Calculated properties

VCo4Al5 [P4/mmm], (110) surface, 5.9 Å film | r²SCAN (remark: doubtful) | D(E) averaged from about 0.2 eV below to about 0.2 eV above EF: 0.389 states/eV per atom | degree of spin polarisation around EF: 10.96 % | largest local magnetic moment (spin contribution): 1.914 μB
cubic Ti3Pt [Pm-3n, no. 223], vanadium substituting for titanium, 1 in every 24 substituted | r2SCAN+SOC | D(E) averaged from about 0.4 eV below to about 0.4 eV above EF: 1.111 states/eV per atom
orthorhombic Ti3TaMo8 [Immm, no. 71], tungsten substituting for molybdenum (WMo) (next to 4 Mo, 1 Ta and 3 Ti), 1 in every 24 substituted | r2SCAN+rVV10 | D(E) averaged from about 0.4 eV below to about 0.4 eV above EF: 0.735 states/eV per atom
(1 0 0)-oriented monoclinic Pt5Sn surface [C2/m, no. 12], film thickness 8.3 Å | PBEsol | work function φ: 5.18 eV
(1 1 0)-oriented tetragonal ordered LaIn0.5Ga0.5 surface [P4/mmm, no. 123], film thickness 5.4 Å | PBEsol | work function φ: 2.89 eV
(0 1 0)-oriented monoclinic Mg2ZnTe3 surface [Cc, no. 9], film thickness 20.1 Å | HSEsol | ionization energy: 6.20 eV
monoclinic Cu2ZrTe3 [C2/m, no. 12] | r²SCAN (remark: doubtful: the gap is so narrow that the bands may be crossed or inverted) | calculated energy band gap: 0.06 eV
rhombohedral RuRh2Pd [R-3m, no. 166] | HSE12 | calculated energy band gap: 0.00 eV
rhombohedral Rb3TiCl6 [R-3, no. 148] | PBEsol+DMFT | maximum PM-phase persistent d-shell moment: 1.006 μB | maximum instantaneous local moment of a d shell: 1.381 μB
(1 1 0)-oriented tetragonal Y3Au2Zn surface [P4/mmm, no. 123], film thickness 5.0 Å | r²SCAN | mean nearest-neighbour (NN) spacing: 2.914 Å | slab thickness d between the centres of the outermost atoms: 2.670 Å | min. internuclear distance: 2.889 Å
(1 1 0)-oriented monoclinic Ta5Cr surface [C2/m, no. 12], film thickness 9.1 Å | mBEEF | work function φ: 3.68 eV
hexagonal ScCuGe [P-62m, no. 189] | r²SCAN | unit cell dimension a: 6.499 Å | lattice parameter c: 3.961 Å | mass per unit volume: 6.228 g/cm3 | mean nearest-neighbour (NN) spacing: 2.600 Å | min. internuclear distance: 2.513 Å [observed: a = 6.518 Å (Guinier powder X-ray diffraction)]